Calculations on ordered Sr0.25Ca0.75Ge (Cm) (uniaxial strain ε = +2% along [100]) with HSE12s yield a V/N of 26.3 Å3/atom.
Calculations on ordered Ta0.25Nb0.75Ru (Imm2) with PET-OMAD-S (machine-learned potential) yield a V/N of 15.4 Å3/atom.
With DFT (LDA), we obtain for wurtz-kesterite ZnCu2SiS4 (uniaxial strain ε = +2% along [100]) a V/N of 17.3 Å3/atom. Measurements on unstrained ZnCu2SiS4 (Pmn21) find a volume of 18.26 Å³/atom (296 K, diffraction).
Calculations on Ni2PtMn (C2/m) with DFT-r2SCAN yield a V/N of 12.6 Å3/atom.
Calculations on Ni3N (P6322) (+2.4% biaxial strain in the (10-10) plane) with BEEF-vdW yield a V/N of 10.3 Å3/atom.
With DFT-PBEsol, we obtain for NaLiO2 (P63/mmc) a V/N of 10.2 Å3/atom.
With optB88-vdW, we obtain for LaAuAl3 (I4mm) a V/N of 21.0 Å3/atom.
Calculations on SnC2N2Se2 (P-1) with rVV10 yield a V/N of 21.4 Å3/atom.
Calculations on NiLa2Ba (R3m) with MACE-MPA-0 (machine-learned potential) yield a V/N of 37.8 Å3/atom.
With PET-OMAD-S (machine-learned potential), we obtain for AgCu (R-3m) a V/N of 14.2 Å3/atom.
With r2SCAN+SOC, we obtain for Lu2YLa3Se3S3 (Cm) a V/N of 24.0 Å3/atom.
With r2SCAN+D3(BJ), we obtain for AuPtCaSr (C2) a V/N of 25.3 Å3/atom.
With DFT-HSE06, we obtain for RhZr (Cmcm) a V/N of 17.8 Å3/atom. In the lab, RhZr (Pm-3m) shows a volume of 17.24 Å³/atom (diffraction).
With DFT-PBEsol, we obtain for Zn3CuIr2 (Cmmm) a V/N of 13.1 Å3/atom.
Calculations on ordered Ta0.5Nb0.5WB (Pm) with PET-OMat-S (machine-learned potential) yield a V/N of 13.8 Å3/atom.
Calculations on IrSc2 (I4/mmm) with DFT-PBEsol yield a V/N of 19.5 Å3/atom.
With DFT-HSE06, we obtain for SnLi2RbCsSe4 (P2) a V/N of 31.7 Å3/atom.
Calculations on ordered Mg0.75Hg0.25S (P-43m) (pressurized to 2 GPa) with GAM yield a V/N of 23.2 Å3/atom.
Calculations on ordered NiGa0.5Al0.5 (P4/mmm) with revTPSS yield a V/N of 11.7 Å3/atom.
With DFT-r2SCAN, we obtain for WNbVC3 (I4mm) (uniaxial strain ε = +1.5% along [100]) a V/N of 10.4 Å3/atom.
With PET-OMat-S (machine-learned potential), we obtain for NbSbO5 (P4/n) a V/N of 14.4 Å3/atom.
Calculations on YScGaN3 (P3m1) (+1.5% uniaxial strain along [1-100]) with DFT-PBEsol yield a V/N of 11.6 Å3/atom.
With PBE0-1/3, we obtain for Cu2SiS3 (Cmc21) (-2% biaxial strain in the (001) plane) a V/N of 17.3 Å3/atom.
With DFT-PBEsol, we obtain for ordered Lu2Si1.5Ge0.5O7 (Pm) a V/N of 12.4 Å3/atom.